Crystal & Symmetry & System & Method & Remark & Result & experimental value \\
\hline
zinc-blende BeSe & F-43m, no. 216 & ε_biax = -3% in the (111) plane & GLLB-SC & - & calculated direct gap Eg,dir 5.688 eV & unstrained BeSe (zincblende, F-43m): smallest direct gap = 5.5 eV (direct gap at zone centre) \\
In2PbCl2Br2 & C2/m & +2.4% biaxial strain in the (001) plane, other dimensions held & hybrid DFT (HSE06) & - & calculated direct gap Eg,dir 2.535 eV & - \\
Ge2O3Sn & P21/m, no. 11 & - & hybrid DFT (HSE06) & - & calculated direct gap Eg,dir 2.622 eV & - \\
K2O6TiZr & Cm, no. 8 & [100] axis strained uniaxially by -0.8% & hybrid DFT (HSE06) & - & calculated direct gap Eg,dir 4.086 eV; strain energy per atom 0.292 meV atom⁻¹; tension-positive uniaxial stress -0.873 GPa & - \\
Cs2S2Se & Cmc21, no. 36 & [001] axis strained uniaxially by -3% & M06-2X & - & calculated direct gap Eg,dir 4.464 eV & - \\
Br2I2Rb2Sn & I4/mmm, no. 139 & using the Rb2GeBr2I2 cell parameters & hybrid DFT (HSE06) & - & calculated direct gap Eg,dir 1.069 eV; hole effective mass mh* harmonically averaged over directions 0.096 m₀; VRH shear modulus G 6.87 GPa; E_VRH 18.69 GPa; c11 59.61 GPa; c12 10.40 GPa & - \\
GaIn3O16V4 & C2, no. 5 & - & DFT (r2SCAN) & - & calculated direct gap Eg,dir 1.988 eV & - \\
Mo2S2SeTe & P3m1, no. 156 & -3% biaxial (0001) strain at constant perpendicular cell length & GW (G0W0 from PBE) & - & calculated direct gap Eg,dir 1.585 eV & - \\
Pb7SnS6Se2 & P2/m & -1.5% biaxial strain in the (100) plane & PBE0 & - & calculated direct gap Eg,dir 0.959 eV & - \\
AsCuTe3 & Cmc21, no. 36 & - & DFT (r2SCAN) & doubtful: the gap is so narrow that the bands may be crossed or inverted & calculated direct gap Eg,dir 0.278 eV & - \\
Br2ClHK4 & P2/m, no. 10 & - & DD-RSH-CAM & - & calculated direct gap Eg,dir 6.962 eV & - \\
alpha-P2Zn3 & P42/nmc, no. 137 & - & DFT (r2SCAN) & - & calculated direct gap Eg,dir 0.696 eV & band gap = 1.5 eV \\
C26H17F2NO4 & P-1, no. 2 & under 6 GPa & r²SCAN+D3(BJ) & - & calculated direct gap Eg,dir 2.792 eV & - \\
HfLaNO2 & Pmma, no. 51 & - & DFT-PBEsol & - & calculated direct gap Eg,dir 1.273 eV & HfLaNO2 (Pnma): band gap = 3.35 eV \\
AgH6IrLi2 & P-3m1, no. 164 & - & HSEsol & - & calculated direct gap Eg,dir 3.677 eV & - \\
Al2Ga2NP3 & Cm, no. 8 & - & hybrid DFT (HSE06) & - & calculated direct gap Eg,dir 1.179 eV & - \\